Formula	Symmetry	Case	Functional	Remark	Result	observed
SnSiGe₂	P3m1, trigonal	-	DFT (PBE)	-	electronic DOS in a window of about ±0.2 eV centered on the Fermi energy 0.080 states/eV per atom	-
CoAuRuAl	Pmmm, orthorhombic	under 9 GPa	DFT (PBE)	-	electronic DOS in a window of about ±0.2 eV centered on the Fermi energy 1.038 states/eV per atom; average vF 2.417 10⁵ m/s; degree of spin polarisation around EF -49.22 %; largest atomic spin magnetic moment 1.523 μB	-
Ta2NbCN2	Pm	-	r2SCAN meta-GGA	-	electronic DOS in a window of about ±0.2 eV centered on the Fermi energy 0.213 states/eV per atom	-
K₂PbSiTe₄	C2/m, monoclinic	biaxially strained by +1.5% in the (001) plane	DFT (PBE)	-	electronic DOS in a window of about ±0.2 eV centered on the Fermi energy 0.550 states/eV per atom; ΔE vs. the undeformed cell 2.121 meV per atom; avg. in-plane stress (+ = tension) 0.614 GPa	-
YNi₂Si₂	I4/mmm, tetragonal	-	DFT (PBE)	-	electronic DOS in a window of about ±0.2 eV centered on the Fermi energy 0.610 states/eV per atom	-
BaSrFeBiO₆	F4̄3m, cubic	+3.6% biaxial strain in (001), no Poisson relaxation	DFT (PBEsol)	not the ground state; doubtful	electronic DOS in a window of about ±0.2 eV centered on the Fermi energy 0.059 states/eV per atom; degree of spin polarisation around EF -37.63 %; ΔE vs. the undeformed cell 31.47 meV per atom	-
WMoP2Br2	P-6m2	-	vdW-DF-cx	-	electronic DOS in a window of about ±0.2 eV centered on the Fermi energy 0.947 states/eV per atom	-
Zr₄CdGeC₂	P6̄m2, hexagonal	-	DFT (PBE)	-	electronic DOS in a window of about ±0.2 eV centered on the Fermi energy 0.500 states/eV per atom	-
FeB	Pnma, orthorhombic	-	DFT-LDA	-	electronic DOS in a window of about ±0.2 eV centered on the Fermi energy 0.827 states/eV per atom; degree of spin polarisation around EF -76.77 %; largest atomic spin magnetic moment 1.109 μB	ordered moment = 1.1 μB (for Fe, 4 K, magnetisation)
La₂TiVO₆	P4/mmm, tetragonal	-	DFT (PBE)	-	electronic DOS in a window of about ±0.2 eV centered on the Fermi energy 0.467 states/eV per atom; degree of spin polarisation around EF 25.22 %; largest atomic spin magnetic moment 1.226 μB	-
MnSn₂	I4/mcm, tetragonal	biaxially strained by -2.25% in the (100) plane	LAK	-	electronic DOS in a window of about ±0.2 eV centered on the Fermi energy 0.407 states/eV per atom; degree of spin polarisation around EF -14.74 %; largest atomic spin magnetic moment 2.924 μB	unstrained MnSn2 (I4/mcm): ordered moment = 2.33 μB (for Mn, neutron diffraction)
Nb₄BPTe₂	P3̄m1, trigonal	+1.5% biaxial strain in (0001), no Poisson relaxation	DFT (PBE)	-	electronic DOS in a window of about ±0.2 eV centered on the Fermi energy 0.581 states/eV per atom; avg. in-plane stress (+ = tension) 3.923 GPa	-
fcc Ir	Fm-3m	at 8 GPa	DFT (PBE)	-	electronic DOS in a window of about ±0.2 eV centered on the Fermi energy 0.906 states/eV per atom; average vF 7.978 10⁵ m/s	-
CsCl-type FeAl	-	biaxially strained by +1.6% in the (001) plane	DFT (PBEsol)	-	electronic DOS in a window of about ±0.2 eV centered on the Fermi energy 1.134 states/eV per atom; average vF 2.981 10⁵ m/s; degree of spin polarisation around EF -75.77 %; largest atomic spin magnetic moment 0.765 μB	unstrained FeAl (Pm-3m): ordered moment = 0 μB (for Fe)
AuAg₂Sn	Pmm2, orthorhombic	-	SCAN	-	electronic DOS in a window of about ±0.2 eV centered on the Fermi energy 0.274 states/eV per atom	-
V₂STe₂	P6̄m2, hexagonal	+5.4% shear deformation between [11̄00] and [112̄0]	r2SCAN+rVV10	doubtful: the average over energy may be far from the value at the Fermi level itself, and can even change the other way	electronic DOS in a window of about ±0.2 eV centered on the Fermi energy 0.531 states/eV per atom	-
CuBiOTe	P4/nmm	-3% uniaxial strain along [001]	DFT (PBE)	doubtful	electronic DOS in a window of about ±0.2 eV centered on the Fermi energy 0.074 states/eV per atom	-
AgCd₂FeO₄	P2/m, monoclinic	-	PBE+D2	-	electronic DOS in a window of about ±0.2 eV centered on the Fermi energy 0.264 states/eV per atom; degree of spin polarisation around EF -0.61 %; largest atomic spin magnetic moment 3.263 μB	-
HfMoSe3Te	P3m1	-	SCAN	-	electronic DOS in a window of about ±0.2 eV centered on the Fermi energy 0.347 states/eV per atom	-
Mn₂FeCo	P4mm, tetragonal	-	DFT (PBEsol)	-	electronic DOS in a window of about ±0.2 eV centered on the Fermi energy 1.002 states/eV per atom; average vF 1.848 10⁵ m/s; degree of spin polarisation around EF 54.88 %; largest atomic spin magnetic moment 2.567 μB	-
Mo₃Mn₃IrPt	Pm, monoclinic	-	DFT-LDA	-	electronic DOS in a window of about ±0.2 eV centered on the Fermi energy 1.173 states/eV per atom	-
Au₃Ag₃Sn₂	Pmm2, orthorhombic	-	DFT (PBEsol)	doubtful	electronic DOS in a window of about ±0.2 eV centered on the Fermi energy 0.310 states/eV per atom	-
TiMo₆	Fmmm, orthorhombic	-	DFT-LDA	-	electronic DOS in a window of about ±0.2 eV centered on the Fermi energy 0.711 states/eV per atom	-
CoPtPdNi	Pmmm, orthorhombic	-	DFT (PBEsol)	-	electronic DOS in a window of about ±0.2 eV centered on the Fermi energy 1.372 states/eV per atom; average vF 2.643 10⁵ m/s; degree of spin polarisation around EF -71.17 %; largest atomic spin magnetic moment 1.884 μB	-